First-principles data

Calculations on RuGa3C4 (Immm, #71) with PBEsol (remark: without LO-TO splitting) yield an ω_max(Γ) of 1320 1/cm. Calculations on Li2Ti (P6_3/mmc, #194) with SevenNet-0 (machine-learned potential) (remark: without LO-TO splitting) yield an ω_max(Γ) of 598 1/cm. In experiments on AlP (F-43m), the bulk modulus is 95 GPa. With PBE, we obtain for 2H-AlP an incompressibility of 83 GPa. With r2SCAN, we obtain for Pb4CCl4 (I4/mmm, #139) (remark: doubtful) a N(E) within ~0.2 eV of EF of 0.273 states/eV per atom. With PBEsol, we obtain for AlBSb2 (R3m, #160) an enthalpy of formation of 0.34 eV atom⁻¹. With PBE, we obtain for MoTi4CN4 (Imm2, #44) a longest center-to-vertex distance in the Mo coordination polyhedron of 2.189 Å. In experiments on SnCsI3 (Pnma), the volume is 43.59 Å³/atom (300 K, diffraction). Calculations on α-SnCsI3 (Pm-3m, #221) with r2SCAN yield a cell volume per atom of 48.7 Å³ per atom. With RPBE, we obtain for WZrS2 (Pmm2, #25) (-3% uniaxial strain along [010], other dimensions held) a N(E) within ~0.2 eV of EF of 0.497 states/eV per atom and an average band velocity magnitude at EF of 4.843 10⁵ m/s. Calculations on CoCu3 (Imm2, #44) with PBEsol yield a N(E) within ~0.2 eV of EF of 0.775 states/eV per atom, an average band velocity magnitude at EF of 3.047 10⁵ m/s, a spin polarisation near the Fermi level of -47.40 % and a maximum local spin moment of 1.275 Bohr magnetons. Calculations on CoInSrO4 (P-6, #174) with PBE+U yield a maximum local spin moment of 3.060 Bohr magnetons. Calculations on MoTa2HfC4 (R3m, #160) with MACE-MPA-0 (machine-learned potential) yield a cell volume per atom of 11.3 Å³ per atom. Calculations on CSi5N8 (I-4, #82) with PET-OMat-S (machine-learned potential) yield a cell volume per atom of 9.1 Å³ per atom. With PBEsol+D3(BJ), we obtain for Li2PbIn (Fm-3m) a cell volume per atom of 18.8 Å³ per atom. Calculations on AgCsF3 perovskite with optB88-vdW yield a computed band-gap energy of 0.00 eV. Calculations on Ti2ThO6 (C2/c, #15) (-0.5% uniaxial strain along [010]) with r2SCAN yield an orientationally averaged effective hole mass (harmonic average) of 2.428 m0, a total energy per atom referenced to zero strain of 0.172 meV/atom and a σ (uniaxial, tension positive) of -0.900 GPa. With PBEsol, we obtain for Mg3ZnO4 (C2/m) (-2.4% biaxial strain in the (001) plane) a longest center-to-vertex distance in the Zn coordination polyhedron of 2.169 Å and an out-of-plane strain normal to (001) of 1.674 %.